PBEsol gives KZnGaAl2P4 in P3m1 a volume per atom of 21.2 Å^3/atom. r2SCAN gives MgTi2Ta2N5 in R-3m a volume per atom of 10.0 Å^3/atom. r2SCAN predicts that Ruddlesden–Popper Sr4Ru3O10 in Cmce has a volume per atom of 12.8 Å^3/atom. In the lab, it shows a volume of 12.87 Å³/atom (diffraction). HSE06 predicts that benitoite-type BaSi4O9 has a volume per atom of 12.3 Å^3/atom. r2SCAN gives YTh2H6 in I4/mmm a volume per atom of 13.0 Å^3/atom. r2SCAN gives nickel monoboride (NiB) in Cmcm a volume per atom of 7.9 Å^3/atom. Measurements on it find a volume of 8.02 Å³/atom (diffraction). r2SCAN+rVV10 predicts that CdSiN2 in I-42d has a volume per atom of 11.7 Å^3/atom. r2SCANh gives Pt3SnO8 in P2_1/c a volume per atom of 10.9 Å^3/atom. r2SCAN predicts that AgCu2TaTe4 in P-42m has a volume per atom of 28.6 Å^3/atom. r2SCAN gives wurtz-stannite Ag2CdGeS4 a volume per atom of 23.0 Å^3/atom. r2SCAN predicts that ScMgSb in P4/nmm has a volume per atom of 23.1 Å^3/atom. r2SCAN+rVV10 predicts that Nd2O2(SO4) in C2/c has a volume per atom of 12.9 Å^3/atom. In experiments on Nd2O2(SO4) (I222), the volume is 12.90 Å³/atom (300 K, diffraction). r2SCAN predicts that Tl2BiInS4 in C2/m has a volume per atom of 25.9 Å^3/atom. r2SCAN gives Ta6Si2O11 in P-3m1 a volume per atom of 11.4 Å^3/atom. r2SCAN+rVV10 predicts that In4SeS3 in Cc has a volume per atom of 25.0 Å^3/atom. r2SCAN+rVV10 predicts that DyGaI3Br in P2_1/c has a volume per atom of 39.4 Å^3/atom. r2SCAN+rVV10 predicts that Hg2Cd2GeS6 in Cc has a volume per atom of 23.3 Å^3/atom. r2SCAN+rVV10 predicts that InGaAsP in R3m has a volume per atom of 24.0 Å^3/atom. r2SCAN+rVV10 gives CdIn3AsSe4 in C222_1 a volume per atom of 28.4 Å^3/atom. r2SCAN gives iridium diphosphide (IrP2) in Fdd2 a volume per atom of 15.3 Å^3/atom. r2SCAN predicts that GaVO4 in F-43m has a volume per atom of 22.2 Å^3/atom. vdW-DF3-opt2 gives Li4Bi3 in Pmmm a volume per atom of 22.4 Å^3/atom. r2SCAN predicts that Ag5Te4 in Pmm2 has a volume per atom of 26.4 Å^3/atom. r2SCAN predicts that Sc6TeO12 in R-3 has a volume per atom of 11.3 Å^3/atom.